According to HSE06@PBE, Ga4Te2SeS (Pm) has a calculated bandgap of 1.0 eV.
According to HSE06, ordered Ta0.5Nb0.5P (Pc) has a calculated bandgap of 0.0 eV.
According to PBE0@PBE, a (100) slab of Ga3As2P (I-4m2) (8.0 Å thin film) has a calculated bandgap of 2.4 eV.
According to PBE+D3(BJ), W3MoS7Te (Cm) has a calculated bandgap of 0.9 eV.
At the LDA level, ordered In0.5Ga0.5N (Pmc2_1) shows a calculated bandgap of 0.6 eV. When In0.5Ga0.5N (alloy, wurtzite, P63mc) is measured, the band gap is 1.75 eV (film, 295 K, optical absorption).
According to PBEsol, Fe2N (Pbcn) has a calculated bandgap of 0.0 eV.
At the r2SCAN level, a (001) slab of Pt2Mo-type VNi2 (Immm) (14.8 Å thin film) shows a calculated bandgap of 0.0 eV.
At the SCAN level, 2H-WTe2 (P63/mmc) shows a calculated bandgap of 0.8 eV. As measured, WTe2 (1T' monolayer, Pmn21) has a band gap of 0.06 eV (monolayer, film, ARPES).
According to HSE06@PBE, In3Al2GaN6 (Cm) has a calculated bandgap of 1.9 eV.
At the r2SCAN+rVV10 level, SbO (Pm-3m) shows a calculated bandgap of 0.0 eV.
According to PBEsol+D3(BJ), a sheet of CdHgBr4 (C2/m) (2 layers) has a calculated bandgap of 2.0 eV.
At the HSE06@PBE level, a (10-10) slab of wurtzite AlN (13.6 Å thin film) shows a calculated bandgap of 3.9 eV. When bulk AlN (wurtzite, P63mc) is measured, the band gap is 6.23 eV.
At the PBE level, the (110) surface of B2 TiRu (Pm-3m) (8.7 Å film) shows a calculated bandgap of 0.0 eV. When bulk TiRu (B2, Pm-3m) is measured, the band gap is 0 eV (a metal, no gap).
At the PBEsol level, a (10-10) slab of CoAgSb2 (P-3m1) (13.9 Å thin film) shows a calculated bandgap of 0.0 eV.
According to r2SCAN, a (010) slab of Ta2O5 (Cmmm) (6.4 Å thin film) has a calculated bandgap of 2.4 eV. Measurements on bulk Ta2O5 (phase not stated) find a band gap of 4.0 eV.
According to vdW-DF, a sheet of MoSSe (Cm) (3 layers) has a calculated bandgap of 0.9 eV. Measurements on MoSSe (Janus 1H monolayer, P3m1) find an optical gap of 1.75 eV (monolayer, 77 K, photoluminescence).
According to LDA, a (10-10) slab of InBi (P6_3/mmc) (7.2 Å thin film) has a calculated bandgap of 0.0 eV.
At the HSE06 level, a 2D slab of Pt4Tl2Bi3I3 (Cm) (2 layers thick) shows a calculated bandgap of 1.0 eV.
At the HSE06@PBE level, a 2D slab of ordered InTe0.5Se0.5 (Cm) (1L) shows a calculated bandgap of 2.1 eV.
At the PBE+D3(BJ) level, a 2D slab of Sb4SSeTe4 (C2/m) (1L) shows a calculated bandgap of 0.7 eV.
According to PBE, a (110) slab of CsCl-type FeRh (10.6 Å thin film) has a calculated bandgap of 0.0 eV.
According to PBE0@PBE, Pd3P2S8 (P-3m1) has a calculated bandgap of 3.3 eV. In experiments on Pd3P2S8 (P-3m1), the band gap is 2.0 eV (trigonal layered kagome, single crystal, optical transmittance).
At the PBE level, Cu3Rh (Pm-3m) shows a calculated bandgap of 0.0 eV.
According to PBE, elpasolite Rb2NaCoF6 has a calculated bandgap of 0.0 eV.
At the r2SCAN level, a (11-20) slab of TaAl (P-6m2) (5.9 Å thin film) shows a calculated bandgap of 0.0 eV. Experiment gives bulk TaAl (phase not stated) a band gap of 0 eV (metallic, no gap).
According to r2SCAN, SnPbPBr (P2/m) has a calculated bandgap of 0.0 eV.
According to revPBE, a (001) slab of bcc Au (5.0 Å thin film) has a calculated bandgap of 0.0 eV. When bulk Au (Fm-3m) is measured, the band gap is 0 eV (a metal, no gap).
At the r2SCAN level, a (110)-oriented slab of CoFe (approx. thickness 10 Å, Al instead of the outermost Fe) shows a calculated bandgap of 0.0 eV.
According to PBEsol, InGaO3 (R3c) has a calculated bandgap of 1.7 eV. As measured, InGaO3 (β-Ga2O3 type, C2/m) has a band gap of 3.3 eV (approximate).
According to PBE0, HfSnS4 (Imma) has a calculated bandgap of 1.8 eV.
At the HSE06 level, YAlGaN3 (Cc) shows a calculated bandgap of 3.6 eV.
According to PBE+D3(BJ), BaCdSbF (P4/nmm) has a calculated bandgap of 0.3 eV.